Hf2PtS4Se2 (C2/m) was studied in PBEsol, where its directionally averaged hole effective mass (harmonic mean) equals 0.505 m_0.
Ag2TiSTe2 (Cmc2_1) was studied in LDA (remark: doubtful: a reported test of magnetic order or of stability may not show what is said of it), where its formation energy from the elements equals -0.49 eV per atom.
Within r²SCAN, CsNaCd2Sb2 (P-3m1) is found to have a length of lattice vector a of 4.877 Å, a cell length c of 9.574 Å, a mass density of 5.255 g/cm³ and a mean NN distance of 3.102 Å.
Within SCAN, Li2GeSiS4 (Fmm2) is found to have a cell volume per atom of 20.2 Å³/atom.
Within r²SCAN, RbNaMg2P2 (P4mm) is found to have a mass density of 2.413 g/cm³, a mean NN distance of 2.840 Å, a length of lattice vector a of 4.366 Å, a cell length c of 7.906 Å and an average of the 4 shortest interatomic distances from the P site of 2.609 Å.
Within PBEsol, InAl3P3Sb (Amm2) (remark: without LO-TO splitting) is found to have a maximum zone-center phonon frequency (no LO-TO splitting) of 396 cm^-1.
Experiment gives CaO (Fm-3m) a volume of 13.92 Å³/atom (298 K, diffraction). rock-salt CaO (Fm-3m) was studied in r²SCAN, where its cell volume per atom equals 13.9 Å³/atom.
Within WC, CsNaHgS2 (I-4m2) (remark: without LO-TO splitting) is found to have a maximum zone-center phonon frequency (no LO-TO splitting) of 275 cm^-1.
ScPt2Zn (I4/mmm) (under uniaxial strain of -1.5% in the [100] direction) was studied in MACE-MPA-0 (machine-learned potential), where its cell volume per atom equals 16.0 Å³/atom.
Ca2Zn3 (P-3m1) was studied in PBEsol, where its room-temperature resistivity equals 17.0 μΩ cm.
PdPtAgGa (I4/mmm) was studied in r²SCAN (remark: without LO-TO splitting), where its maximum zone-center phonon frequency (no LO-TO splitting) equals 224 cm^-1.
In the lab, SiO2 (amorphous, fused quartz) shows a density of 2200 kg/m³ (298 K). Within HSE06, SiO2 (Ibam) is found to have a length of lattice vector a of 5.017 Å, a lattice constant b of 10.91 Å, a cell length c of 8.952 Å, a mass density of 2.443 g/cm³ and a mean NN distance of 1.609 Å.
B2 NiAl was studied in rVV10+SOC, where its density of states within about 0.2 eV of the Fermi energy equals 0.434 states/eV per atom and its average Fermi velocity equals 6.775 10⁵ m/s.
Ru4NiPdAl4 (Amm2) (-1.5% uniaxial strain along [001]) was studied in HSE06, where its computed band-gap energy equals 0.00 eV.
Sc3SnC (Pm-3m) was studied in PBEsol, where its highest zone-center phonon frequency of the computed cell equals 533.0 cm^-1, its νH equals 0.184, its longitudinal sound velocity vl (polycrystalline) equals 6.795 km/s, its polycrystalline transverse sound velocity equals 4.228 km/s and its elastic-constant Debye temperature TD equals 529.0 K.
Al2In2P2AsSb (P1) was studied in SOGGA, where its cell volume per atom equals 25.1 Å³/atom.
Within HSE12s, IrAgCu3 (Cm) (remark: without LO-TO splitting) is found to have a maximum zone-center phonon frequency (no LO-TO splitting) of 226 cm^-1.
Within HSE06, ZrInGa2 (I-4m2) (lattice parameters set to ZrInAl2 values) is found to have a computed band-gap energy of 0.00 eV.
Within HSE06+D3(BJ), ScBiSe2Cl2 (Cm) is found to have a cell volume per atom of 26.5 Å³/atom.
Within PET-OMAD-S (machine-learned potential), GaAl5N6 (P31m) (remark: without LO-TO splitting) is found to have a maximum zone-center phonon frequency (no LO-TO splitting) of 713 cm^-1.
As measured, unstrained AgInTe2 (I-42d) has a highest zone-centre phonon of 168 cm⁻¹ (far-infrared reflectivity). AgInTe2 (I-42d) (-1.6% biaxial strain parallel to (100)) was studied in MACE-MPA-0 (machine-learned potential) (remark: without LO-TO splitting), where its maximum zone-center phonon frequency (no LO-TO splitting) equals 155 cm^-1.
Within PBEsol, SrCa3Te2S2 (Cmmm) (+1.5% biaxial strain parallel to (001)) is found to have a computed band-gap energy of 1.64 eV.
MgAg2SiSe4 (I-42m) (+3% uniaxial strain along [001]) was studied in r²SCAN, where its cell volume per atom equals 25.3 Å³/atom.
Experimentally, Ir (Fm-3m) has a product of resistivity and mean free path of 3.8 10⁻¹⁶ Ω m² (film, 295 K, by Fuchs' model, Fuchs-Sondheimer fit of resistivity against thickness). Within r²SCAN, fcc Ir (Fm-3m) (under uniaxial strain of -2.25% in the [111] direction) is found to have a density of states within about 0.2 eV of the Fermi energy of 0.876 states/eV per atom, an average Fermi velocity of 8.160 10⁵ m/s, a directionally averaged bare plasma frequency of 10.88 eV, a ħω_p,ab of 10.88 eV, a c-axis Drude plasma frequency of 10.89 eV and a product of resistivity and electron mean free path, averaged over directions of 3.717 10⁻¹⁶ Ω m².
Within HSE12s, Pb5C2Ge3 (R3m) (at a pressure of 4 GPa) is found to have a density of states within about 0.2 eV of the Fermi energy of 0.151 states/eV per atom.
Within r²SCAN, TaNbCo6 (Fm-3m) (+2% biaxial strain parallel to (110)) is found to have a density of states within about 0.2 eV of the Fermi energy of 0.751 states/eV per atom, an energy relative to the unstrained structure of 15.36 meV atom⁻¹ and an average of the two in-plane principal stresses (tension taken as positive) of 10.13 GPa.
As measured, Ga0.6In0.4Sb (alloy, F-43m) has a band gap of 0.4 eV (polycrystal, 300 K, electrical and optical). In2Ga3Sb5 (Imm2) was studied in r²SCAN (remark: doubtful: the gap is so narrow that the bands may be crossed or inverted), where its computed band-gap energy equals 0.10 eV.
Within PET-OMat-S (machine-learned potential), La4Pt2SiGe5 (Fmm2) is found to have a highest zone-center phonon frequency of the computed cell of 339.6 cm^-1 and an enthalpy of mixing ΔH_mix from the Pmm2 end members La2PtGe3 and La2PtSi3 of 3.652 meV atom⁻¹.
Mg3Hf3Cu3Zn2In (Imm2) was studied in PET-MAD-S 1.6 (machine-learned potential), where its K0 equals 101 GPa.
Mg3Pd6Ag2Au (C2/m) (+1.6% biaxial strain in the (001) plane, other dimensions held) was studied in r²SCAN, where its lowest ω_opt(Γ) (< 0 if imaginary) equals 49.77 cm^-1.
When CaSiO3 (P-1) is measured, the volume is 13.23 Å³/atom (diffraction). Within r2SCAN+D3(BJ)-ATM, davemaoite (CaSiO3) (Pm-3m) is found to have a cell volume per atom of 9.0 Å³/atom.
W3NbGeSi7 (P4mm) was studied in rVV10, where its formation energy from the elements equals -0.19 eV per atom.